{"formula": "BaCuSeF", "sg": "P4/nmm", "xc": "GGA-PBEsol", "lowest zone-center optical phonon frequency (negative if imaginary) [1/cm]": 14.99}
{"formula": "Ta2ZrMoP4 (tantalum zirconium molybdenum phosphide)", "sg": "No. 156", "xc": "vdW-DF3-opt1", "formation energy per atom [eV atom⁻¹]": -1.0}
{"formula": "Ge13C", "sg": "I-4m2", "case": "-1% biaxial strain in the (001) plane", "xc": "HISS", "strain energy [meV/atom]": 2.263, "average of the two in-plane principal stresses (tension taken as positive) [GPa]": -1.788}
{"formula": "intermetallic Ca2Pd3Ag", "sg": "No. 166", "xc": "r²SCAN", "lattice parameter along the a axis [angstrom]": 5.528, "length of lattice vector c [angstrom]": 13.22, "ρ_calc [g/cc]": 7.223, "nearest-neighbor distance averaged over all atoms [angstrom]": 2.878}
{"formula": "CaInF6 (calcium indium fluoride)", "sg": "No. 225", "xc": "GGA-PBEsol", "lowest zone-center optical phonon frequency (negative if imaginary) [1/cm]": 34.89}
{"formula": "MnSnTaS6 (manganese tin tantalum sulfide)", "sg": "No. 156", "xc": "r2SCAN+rVV10", "ρ_calc [g/cc]": 4.968, "nearest-neighbor distance averaged over all atoms [angstrom]": 2.460, "lattice parameter along the a axis [angstrom]": 3.476, "length of lattice vector c [angstrom]": 17.47, "average distance from the Mn site to its 6 nearest neighbors [angstrom]": 2.370}
{"formula": "Ba2NiHg", "sg": "R3m", "case": "on the lattice of Ba2NiZn", "xc": "r²SCAN", "nearest-neighbor distance averaged over all atoms [angstrom]": 2.956, "average distance from the Hg site to its 3 nearest neighbors [angstrom]": 2.541}
{"formula": "Pb3SnS4", "sg": "C2/m", "case": "+0.75% biaxial strain in the (001) plane", "xc": "r²SCAN", "longest Pb bond length in the first coordination shell [angstrom]": 3.012, "out-of-plane strain ε_⊥ for the (001) orientation [%]": -0.531}
{"formula": "Ti2InC", "sg": "P63/mmc", "case": "-2.25% uniaxial strain along [0001]", "xc": "HSE", "remark": "without LO-TO splitting", "top zone-centre optical mode [1/cm]": 653}
{"formula": "HfTiInN (hafnium titanium indium nitride)", "sg": "No. 164", "xc": "rev-vdW-DF2", "volume [Å3/atom]": 16}
{"formula": "Al3 As1 P1 Sb1", "sg": "No. 21", "case": "uniaxial strain ∥ [010]: -3%", "xc": "GGA-PBEsol", "volume [Å3/atom]": 24}
{"formula": "intermetallic MgHfPd2", "sg": "No. 225", "case": "(111) in-plane biaxial strain of +2%", "xc": "GGA-PBEsol", "remark": "without LO-TO splitting", "top zone-centre optical mode [1/cm]": 277}
{"formula": "intermetallic TaRuFe4", "sg": "No. 216", "xc": "HSE", "remark": "doubtful", "formation energy per atom [eV atom⁻¹]": -0.1}
{"formula": "Rb2AgAuTe2 (rubidium silver gold telluride)", "sg": "No. 187", "xc": "HSE", "formation energy per atom [eV atom⁻¹]": -0.8}
{"formula": "ordered In0.2Al0.8Sb", "sg": "No. 44", "xc": "HSE", "computed minimum vertical band gap [eV]": 1.699}
{"formula": "intermetallic LiRh2Mg", "sg": "No. 225", "xc": "r²SCAN", "volume [Å3/atom]": 14}
{"formula": "InAl3As2Sb2", "sg": "Pm", "xc": "LDA", "CBM effective mass [m₀]": 0.13}
{"formula": "intermetallic BaPdZnGa", "sg": "No. 8", "xc": "GGA-PBEsol", "volume [Å3/atom]": 24}
{"formula": "litharge (lead monoxide)", "case": "uniaxial ε_[001] = +3%, ε_⊥ = 0", "xc": "r2SCAN+rVV10", "nearest-neighbor distance averaged over all atoms [angstrom]": 2.324, "minimum first-shell distance around O [angstrom]": 2.324, "longest O bond length in the first coordination shell [angstrom]": 2.324}
{"formula": "intermetallic TiNb", "sg": "No. 221", "xc": "r²SCAN", "bulk modulus B_0 [GPa]": 140}
{"formula": "Ag2 B2 Se1 Te3", "sg": "No. 5", "xc": "SevenNet-l3i5 (machine-learned potential)", "G_VRH [GPa]": 15.07, "Young's modulus E in the Hill approximation [GPa]": 40.15, "maximum zone-centre vibrational frequency of the computational cell [1/cm]": 496.7, "ν_VRH": 0.333, "speed of sound (longitudinal, polycrystalline) [km/s]": 3.117, "polycrystalline transverse sound velocity [km/s]": 1.561}
{"formula": "F3 Ge3 O4 P1", "sg": "No. 1", "xc": "r²SCAN", "bulk modulus B_0 [GPa]": 13}
{"formula": "intermetallic Co4Ti3Al", "sg": "No. 229", "xc": "GGA-PBEsol", "remark": "without LO-TO splitting", "top zone-centre optical mode [1/cm]": 344}
{"formula": "CsCuO (cesium copper oxide)", "sg": "No. 63", "xc": "HSE", "lattice parameter along the a axis [angstrom]": 5.872, "b-axis lattice constant [angstrom]": 10.74, "length of lattice vector c [angstrom]": 5.149, "ρ_calc [g/cc]": 4.344, "nearest-neighbor distance averaged over all atoms [angstrom]": 2.228, "measured": "a = 5.899, b = 10.238, c = 5.086 Å (diffraction, on the paper's own axes)"}
{"formula": "TaTi2W3C3", "sg": "P3m1", "xc": "r²SCAN", "ρ_ph(300 K) in the ab plane [μΩ cm]": 29.87, "phonon-limited resistivity along the c axis at room temperature [μΩ cm]": 28.85, "dimensionless electron–phonon coupling λ_el-ph": 0.341, "electron mean free path at room temperature [nm]": 7.162}
{"formula": "Hg4 Mg1 Se1 Te4", "sg": "No. 160", "xc": "PET-OMAD-S (machine-learned potential)", "bulk modulus B_0 [GPa]": 41}
{"formula": "Hg4 Se2 Te5 Zn3", "sg": "No. 160", "case": "(11-20) in-plane biaxial strain of +0.8%", "xc": "r²SCAN", "strain energy [meV/atom]": 0.913, "average of the two in-plane principal stresses (tension taken as positive) [GPa]": 0.610}
{"formula": "Nb1 O7 Si2 Zr1", "sg": "No. 5", "xc": "r²SCAN", "ρ_calc [g/cc]": 4.453, "nearest-neighbor distance averaged over all atoms [angstrom]": 1.712}
{"formula": "B1 In4 Sb5", "sg": "No. 44", "xc": "PET-OMAD-S (machine-learned potential)", "remark": "without LO-TO splitting", "top zone-centre optical mode [1/cm]": 518}
{"formula": "CaMg2Sb2 (calcium magnesium antimonide)", "sg": "No. 164", "xc": "LDA", "computed minimum vertical band gap [eV]": 1.417}
{"formula": "Ge2 O7 Sc1 Y1", "sg": "No. 5", "case": "(001) in-plane biaxial strain of -2.4%", "xc": "GGA-PBEsol", "lowest zone-center optical phonon frequency (negative if imaginary) [1/cm]": 33.72}
{"formula": "MoWN2", "sg": "P-6m2", "case": "on the lattice of ZrWN2", "xc": "HSE", "density of states within about 0.2 eV of the Fermi energy [states/eV per atom]": 0.631, "avg. Fermi velocity v_F [10⁵ m/s]": 4.507}